When Sr$_{3}$Mg$_{7}$Zn$_{2}$ (space group #166) is calculated with DFT (r2SCAN), the volume is 28 Å3/atom.
We ran DFT (r2SCAN) on AgAu$_{4}$Zn$_{10}$ (space group #166) and found that its volume is 18 Å3/atom.
When Mg$_{3}$NiPt$_{2}$In$_{3}$ (space group #189) is calculated with DFT (r2SCAN), the volume is 18 Å3/atom.
We ran DFT (r2SCAN) on La$_{6}$ReO$_{12}$ (space group #148) and found that its volume is 16 Å3/atom.
When GdCuSb$_{2}$ (space group #129) is calculated with DFT (r2SCAN), the volume is 23 Å3/atom.
When RbSrTmBr$_{6}$ (space group #163) is calculated with r2SCAN+rVV10, the volume is 38 Å3/atom.
When VCo5Ir6 (space group Immm) is calculated with DFT (r2SCAN), the volume is 13 Å3/atom.
We ran DFT (r2SCAN) on W$_{2}$RhIr$_{9}$ (space group #123) and found that its volume is 14 Å3/atom.
We ran DFT (r2SCAN) on RhPtZn$_{2}$ (space group #123) and found that its volume is 14 Å3/atom.
When Na4PaHf3S8 (space group R-3m) is calculated with DFT (r2SCAN), the volume is 20 Å3/atom.
When Cs2Sm2ZrS6 (space group C2/m) is calculated with r2SCAN+rVV10, the volume is 31 Å3/atom.
We ran DFT (r2SCAN) on CeIr$_{3}$ (space group #166) and found that its volume is 18 Å3/atom. In the lab, CeIr3 (R-3m) shows a volume of 17.65 Å³/atom (diffraction).